## KLaTi<sub>2</sub>O<sub>6</sub> (P4/mmm, #123), under +3.6% shear between [100] and [001]
PBEsol results
m<sub>e</sub>*: 0.60 m0

## InAlN<sub>2</sub> (P3m1, #156), -1.5% axial strain in the [0001] direction
WC results
calculated direct band gap: 1.106 eV
measured: Al0.5In0.5N (alloy, wurtzite, P63mc): optical gap 2.56 eV (film, sputtered on sapphire, degenerate n-type 10^20-10^21 cm-3, Burstein-Moss shifted)

## Ni<sub>3</sub>Ag<sub>4</sub> (I4/mmm, #139)
LDA (VWN) results
calculated electronic band gap: 0.0 eV

## SmCr<sub>4</sub>Al<sub>8</sub> (I4/mmm, #139)
PBE results
formation energy from the elements: -0.2 eV atom⁻¹

## HfTiW<sub>4</sub> (F-43m, #216)
r2SCAN results
mean atomic volume: 18 Å3/atom

## tetragonal perovskite BaTiO<sub>3</sub>, +0.8% axial strain in the [001] direction
PBE results
mean atomic volume: 14 Å3/atom
measured: unstrained BaTiO3 (P4mm): volume 12.85 Å³/atom (diffraction)

## InBi (P4/nmm, #129)
PBEsol results
mean atomic volume: 29 Å3/atom
measured: volume 29.88 Å³/atom (diffraction)

## Sn<sub>3</sub>Si<sub>4</sub>Ge<sub>7</sub> (R3m, #160), +1.5% biaxial strain in (0001), no Poisson relaxation
r2SCAN results
calculated electronic band gap: 0.0 eV

## BeSO4 (I-4), -3% uniaxial strain along [110]
r2SCAN results
strain energy: 2.514 meV atom⁻¹
uniaxial stress (+ tensile, − compressive): -1.740 GPa

## SnPtS<sub>4</sub> (P2/m, #10)
GW (G₀W₀@PBE) results
calculated direct band gap: 1.715 eV

## NbMoN<sub>2</sub> (P-3m1, #164), -3% uniaxial deformation along [0001], cell otherwise fixed
PBE results
remark: doubtful
strain energy: 24.52 meV atom⁻¹

## InGa<sub>2</sub>P<sub>3</sub> (P3m1, #156)
r2SCAN results
elastic tensor component C<sub>33</sub>: 174.1 GPa
elastic tensor component C<sub>44</sub>: 41.99 GPa
ν (Hill average): 0.253
Vickers hardness (empirical model): 7.225 GPa
longitudinal sound speed in the polycrystalline material: 5.757 km s⁻¹
transverse sound velocity v<sub>t</sub> of the polycrystalline aggregate: 3.310 km s⁻¹

## C40 NbSi<sub>2</sub> (P6<sub>4</sub>22, #181), ε<sub>biax</sub> = -2.4% in the (0001) plane
MACE-MPA-0 (machine-learned potential) results
strain energy: 21.59 meV atom⁻¹
average in-plane stress (σ<sub>xx</sub> + σ<sub>yy</sub>)/2 (tensile > 0): -10.24 GPa

## In<sub>2</sub>SeS (R3m, #160), +0.75% axial strain in the [0001] direction
LDA results
strain energy: 0.003 meV atom⁻¹
uniaxial stress (+ tensile, − compressive): 0.238 GPa

## beta-Lu<sub>2</sub>Si<sub>2</sub>O<sub>7</sub>, -1.2% axial strain in the [100] direction
PBEsol results
total (electronic + ionic) dielectric constant: 9

## In<sub>3</sub>GaTe<sub>2</sub>S<sub>2</sub> (P3m1, #156), ε<sub>biax</sub> = -0.75% in the (0001) plane
optB88-vdW results
hole effective mass m<sub>h</sub>* harmonically averaged over directions: 0.197 m0
strain energy: 0.677 meV atom⁻¹
average in-plane stress (σ<sub>xx</sub> + σ<sub>yy</sub>)/2 (tensile > 0): -0.497 GPa

## Li<sub>3</sub>Ag<sub>5</sub>O<sub>4</sub> (C2/m, #12)
PBEsol results
m<sub>e</sub>*: 0.90 m0

## MnS (P63mc), at 2 GPa
PBEsol results
remark: doubtful
volumetric mass density: 5.737 g/cm³
mean nearest-neighbour (NN) spacing: 2.140 angstrom
minimum pair distance r<sub>min</sub> around Mn sites: 2.140 angstrom
measured: MnS (α, Fm-3m) at ambient pressure: density 3.99 g/cm³ (pycnometry)

## NiSnSe (P213), -3% biaxial strain in the (111) plane, other dimensions held
PBE results
remark: doubtful
strain energy: 24.39 meV atom⁻¹

## Ti5Mo2C3N4 (Imm2), +1.5% biaxial strain in the (100) plane
PBEsol results
remark: doubtful: the average over energy may be far from the value at the Fermi level itself, and can even change the other way
electronic DOS in a window of about ±0.4 eV centered on the Fermi energy: 0.427 states/eV per atom

## Sr<sub>2</sub>MgPb<sub>2</sub>O<sub>7</sub> (P-42<sub>1</sub>m, #113)
PBEsol results
mean atomic volume: 17 Å3/atom

## TaNbCN (P4/mmm, #123), ε<sub>biax</sub> = -1.2% in the (100) plane
PET-MAD-S 1.6 (machine-learned potential) results
mean atomic volume: 11 Å3/atom

## CuGaSiO₄ (No. 9)
r2SCAN results
length of lattice vector a: 6.019 angstrom
cell length b: 10.40 angstrom
cell parameter along the c axis: 5.676 angstrom
volumetric mass density: 4.749 g/cm³
mean nearest-neighbour (NN) spacing: 1.694 angstrom
angle β between the conventional lattice vectors a and c: 117.5 deg

## CsCuVN₂ (No. 115)
LDA results
remark: doubtful: it includes the strain energy of another functional's geometry
formation energy from the elements: -0.5 eV atom⁻¹

## Mn<sub>2</sub>V<sub>2</sub>GeSi (P4mm, #99)
PBEsol results
remark: not the ground state
electronic DOS in a window of about ±0.2 eV centered on the Fermi energy: 0.693 states/eV per atom
DOS spin polarization near E<sub>F</sub>: -45.35 %
maximum site-projected spin moment: 1.715 μB

## rock salt CdS (Fm-3m, #225)
r2SCAN results
ν (Hill average): 0.304
longitudinal sound speed in the polycrystalline material: 4.739 km s⁻¹
transverse sound velocity v<sub>t</sub> of the polycrystalline aggregate: 2.514 km s⁻¹
Debye temperature (elastic): 306.2 K
measured: CdS (P63mc): Poisson's ratio 0.38, longitudinal speed of sound 4.5 km/s (single crystal, 300 K, piezoelectrically active mode), transverse speed of sound 1.8 km/s (300 K), Debye temperature 216 K (calorimetric, low-temperature limit, T = 0; Mn impurity present)

## KInP<sub>2</sub>S<sub>7</sub> (C2, #5), ε<sub>biax</sub> = -1.5% in the (010) plane
PBEsol results
mean atomic volume: 24 Å3/atom
measured: unstrained KInP2S7 (C2): volume 24.74 Å³/atom (diffraction)

## coloradoite (HgTe), -0.8% axial strain in the [110] direction
MACE-MPA-0 (machine-learned potential) results
wavenumber of the lowest-lying optical phonon at the Brillouin zone centre (negative if imaginary): 95.70 cm-1

## Y<sub>2</sub>InGaSe<sub>6</sub> (P-6m2, #187)
LDA results
mean atomic volume: 26 Å3/atom

## B<sub>2</sub>NP (P-6m2, #187), under an applied pressure of 1.5 GPa
vdW-DF results
m<sub>e</sub>*: 0.16 m0

## CoNi<sub>3</sub>GeSi<sub>3</sub> (Pm, #6)
PBEsol results
electronic DOS in a window of about ±0.2 eV centered on the Fermi energy: 0.277 states/eV per atom
Voigt–Reuss–Hill shear modulus: 80.04 GPa
aggregate Young's modulus Y (VRH): 209.9 GPa

## Sc<sub>3</sub>AlN<sub>4</sub> (R-3m, #166), ε<sub>biax</sub> = +0.75% in the (10-10) plane
PW91 results
calculated direct band gap: 1.469 eV